First-principles data

HgGe2O5 (P-1) by MACE-MPA-0+D3(BJ) (machine-learned potential) -> minimum optical phonon frequency ω_min at the Γ point (imaginary modes negative) 38.32 cm^-1
Pd10CdGaAs2 (Pmmm), ε_biax = +1% in the (100) plane by r²SCAN -> atomic volume 16.0 Å³/atom
ScRhSnAl4 (P4/mmm), ε_biax = +0.5% in the (100) plane by HISS -> average DOS within approximately ±0.2 eV of the Fermi level 0.235 states/eV per atom, total energy per atom referenced to zero strain 0.615 meV per atom, average in-plane normal stress (+ tensile, − compressive) 1.143 GPa
Co2Pd3Ni3 (Pm) by EAM (force field) -> incompressibility 161 GPa
RbMnSb (P4/nmm) by vdW-DF2 -> effective mass of electrons 1.71 m_0
KLi2AcBi2 (P-3m1) by GGA-PBEsol -> effective mass of electrons 0.60 m_0
CaLaCu2Si4 (Amm2) by r²SCAN+rVV10 -> atomic volume 18.0 Å³/atom
ZrMoN2 (R-3m) by MACE-MPA-0 (machine-learned potential) -> incompressibility 225 GPa
B19 TiAu martensite by GGA-PBEsol -> average DOS within approximately ±0.2 eV of the Fermi level 0.977 states/eV per atom, average band velocity magnitude at EF 3.149 10⁵ m/s, spin polarization near EF 7.57 %, largest local spin magnetic moment μ_spin 0.411 Bohr magnetons; vs expt.: ordered moment 0.15 μB (orthorhombic Pmma, for Ti, neutron diffraction)
Zr3Co2In3 (P-62m) by r²SCAN -> average DOS within approximately ±0.2 eV of the Fermi level 0.506 states/eV per atom
CaPdGaGe (R3m) by revTPSS -> average DOS within approximately ±0.2 eV of the Fermi level 0.427 states/eV per atom, average band velocity magnitude at EF 6.126 10⁵ m/s
CuP2VS6 (P2/c) by rev-vdW-DF2 (remark: not the ground state) -> magnetic moment per atom 0.16 μ_B/atom
ordered Hg0.5Zn0.5O (R-3m), ε_biax = -2.4% in the (10-10) plane by SCAN (remark: doubtful: a label or description may not fit the structure that was computed) -> calculated energy band gap 1.28 eV
ordered Hf0.2Ti0.8C (R-3m) by optB88-vdW -> average DOS within approximately ±0.2 eV of the Fermi level 0.148 states/eV per atom
TlAuCdS2 (P2/c) by r²SCAN -> incompressibility 28 GPa
SiC (P3m1), uniaxially strained by -1% along [1-100] by LDA -> harmonic mean of the directional hole effective masses 0.658 m_0, total energy per atom referenced to zero strain 1.559 meV per atom, uniaxial stress (tension positive) -4.833 GPa; vs expt.: unstrained SiC (4H, P63mc): hole mass 1 m_e (density-of-states)